HSE06@PBE run on MoSeTe (Cm), two-dimensional (2D) nanosheet, 1-layer-thick film (remark: doubtful) finished: electron affinity = 3.1 eV
PBEsol run on Ni2Cu5 (C2/m) finished: volume = 11 Å³ per atom
PBE run on InGaAlP3 (P3m1), (11-20) surface, 4.0 Å thick finished: calculated smallest direct gap = 2.061 eV
PBE run on La2O2Te (lanthanum oxytelluride) (I4/mmm), (101) surface, 3.9 Å thick finished: surface energy = 0.6 J/m²
vdW-DF-cx+U run on CrO3 (chromium trioxide) (Ama2), N-for-O substitution (NO) (site 2 of 3), 16.7% N doping finished: net spin moment of the cell = 1 μB, largest spin moment on one atom = 0.639 μB
LDA run on MnPS3 (manganese phosphorus trisulfide) (C2/m), Zn-for-Mn substitution (ZnMn), site fraction 1/6 finished: calculated widest gap near the Fermi level = 0.749 eV, calculated gap between filled and empty levels = 0.749 eV; vs measured: undoped MnPS3 (layered MPS3 structure, C2/m): band gap = 2.94 eV (5 K, optical)
RPBE run on SrCu2O2 (I41/amd), N substituting for O, 12.5% N finished: net spin moment of the cell = 0.998 μB, largest spin moment on one atom = 0.349 μB
PBE0 run on SnMgO2 (P21/m), neutral O vacancy (next to 3 Mg and 1 Sn), 32-atom cell (remark: doubtful) finished: calculated widest gap near the Fermi level = 1.719 eV
PET-OMat-S (machine-learned potential) run on Au2CuSn3 (P-31m) finished: elastic constant C44 = 25.35 GPa, Poisson's ratio (Hill average) = 0.366
LDA run on SrGaAl2As (P3m1), (11-20) surface, 4.2 Å thick finished: ionization energy = 4.1 eV
MACE-MPA-0 (machine-learned potential) run on CsFe2SiAs (I4mm), (100) surface, 5.5 Å film finished: surface energy = 0.6 J/m²
WC run on Pb4SnSe4Te (R3m), (11-20) surface, 6.5 Å thick (remark: doubtful: it includes the strain energy of another functional's geometry) finished: surface energy = 0.6 J/m²